DFT results

Mg<sub>6</sub>Se<sub>8</sub>SnZn in C2/m, (001) biaxial strain, ε = -3% | PBE+D3(BJ) | computed direct band gap: 1.287 eV
ordered Cd<sub>0.125</sub>Zn<sub>0.875</sub>Te in R3m, (0001) biaxial strain, ε = +1% | r²SCAN | computed direct band gap: 1.326 eV
Ge<sub>2</sub>N<sub>2</sub>O in Cmc2<sub>1</sub>, -0.5% [001] uniaxial strain | vdW-DF-C09 | computed direct band gap: 2.785 eV
ordered W<sub>0.2</sub>Mo<sub>0.8</sub>S<sub>2</sub> in Cm, (100) biaxial strain, ε = +3% | GFN1-xTB (tight binding) | computed direct band gap: 1.345 eV; vs experiment: W0.2Mo0.8S2 (alloy, P63/mmc): optical gap 1.82 eV (monolayer, PL emission energy, photoluminescence)
zinc-blende ScN in F-43m | GGA-PBE | computed direct band gap: 2.417 eV; vs experiment: ScN (rock-salt, Fm-3m): smallest direct gap 2.1 eV
Al<sub>2</sub>LaO<sub>6</sub>Y in P4/mmm | HSE06@PBE | computed direct band gap: 5.029 eV
BaBr<sub>6</sub>Cs<sub>4</sub> in R-3c, +1.2% [11-20] uniaxial strain | HSE06@PBE | computed direct band gap: 5.361 eV
Al<sub>2</sub>CaHfO<sub>6</sub> in P4/mmm | GGA-PBE | computed direct band gap: 2.906 eV
tungsten disulphide (WS<sub>2</sub>), 2D sheet, ε<sub>biax</sub> = -2% in plane | GGA-PBEsol | computed direct band gap: 2.326 eV
CaTiO3 in P4mm | WC | computed direct band gap: 2.817 eV; vs experiment: CaTiO3 (orthorhombic perovskite, Pnma): smallest direct gap 3.5 eV (Gamma-Gamma, approximate)
ordered W<sub>0.75</sub>Mo<sub>0.25</sub>S<sub>2</sub> in Pmm2, (010) biaxial strain, ε = -0.5% | HSE06@PBE | computed direct band gap: 1.919 eV; vs experiment: W0.75Mo0.25S2 (alloy, P63/mmc): band gap 2.27 eV (1 layer, 300 K, scanning tunnelling spectroscopy)
AlB3N4 in P-6m2, at 4 GPa | PBE+D3(BJ) | computed direct band gap: 3.568 eV
ordered Ge<sub>0.75</sub>Si<sub>0.25</sub> in P3m1 | GFN1-xTB (tight binding) | computed direct band gap: 0.327 eV
ordered Ge<sub>0.25</sub>Si<sub>0.75</sub>C in P3m1, (0001) biaxial strain, ε = -0.75% | GGA-PBEsol | computed direct band gap: 3.197 eV
ordered Hf<sub>0.5</sub>Zr<sub>0.5</sub>O<sub>2</sub> in Cmmm | GGA-PBE | computed direct band gap: 3.633 eV
AsBiSr<sub>3</sub> in Pm-3m | HSE | computed direct band gap: 0.207 eV
GeMg<sub>2</sub>O<sub>6</sub>Ti in R3 | GGA-PBEsol | computed direct band gap: 3.303 eV
aluminium tantalate (AlTaO<sub>4</sub>) in P-4m2 | HSE | computed direct band gap: 4.675 eV
HfO<sub>6</sub>Pb<sub>2</sub>Ti in P4/mmm | PBE0 | computed direct band gap: 4.095 eV
GaAl3O6 in Cm | HSE06@PBE | computed direct band gap: 5.663 eV; vs experiment: GaAl3O6 (alloy, R-3c): band gap 7.88 eV (film, XPS energy-loss onset)
magnesium thioaluminate (MgAl<sub>2</sub>S<sub>4</sub>) in Pnma, (010) biaxial strain, ε = +1.5% | HSE06@PBE | computed direct band gap: 3.953 eV; vs experiment: unstrained MgAl2S4 (Pnma): band gap 4.33 eV (single crystal, 13 K, optical absorption)
ordered Mg<sub>0.75</sub>Zn<sub>0.25</sub>Se in P3m1 | GGA-PBEsol | computed direct band gap: 1.955 eV
Ga<sub>2</sub>In<sub>2</sub>Se<sub>3</sub>Te in P3m1, (0001) biaxial strain, ε = -1.6% | PBE+D3(BJ) | computed direct band gap: 0.534 eV
GaBP2 in R3m, +1% uniaxial strain along [0001], other dimensions held | HSE06@PBE | computed direct band gap: 2.126 eV
HLiTe in Pmc2<sub>1</sub> | GGA-PBE | computed direct band gap: 2.098 eV
O<sub>6</sub>Sn<sub>2</sub>TiZr in Pmm2, +3% [010] uniaxial strain | HSE | computed direct band gap: 2.721 eV
K<sub>2</sub>NbO<sub>6</sub>Sb in Pmm2 | HSE06@PBE | computed direct band gap: 3.289 eV
wurtzite zinc(II) selenide | GW (G₀W₀@PBEsol) | computed direct band gap: 2.357 eV; vs experiment: band gap 2.8 eV (wurtzite)
rock salt lithium chloride, -2% [111] uniaxial strain | HSE | computed direct band gap: 7.605 eV; vs experiment: unstrained LiCl (NaCl structure, Fm-3m): band gap 9.4 eV
orthorhombic barium titanium oxide | PBEsol0 | computed direct band gap: 4.617 eV; vs experiment: BaTiO3 (tetragonal, P4mm): smallest direct gap 3.13 eV (single crystal, 298 K, from k^2 extrapolation, optical absorption edge)
ordered HfS<sub>0.4</sub>Se<sub>1.6</sub> in P-3m1, (0001) biaxial strain, ε = +1.5% | PBE+D3(BJ) | computed direct band gap: 1.205 eV
ordered Si<sub>0.5</sub>Ge<sub>0.5</sub> in Pmma, (001) biaxial strain, ε = -0.5% | r²SCAN | computed direct band gap: 0.829 eV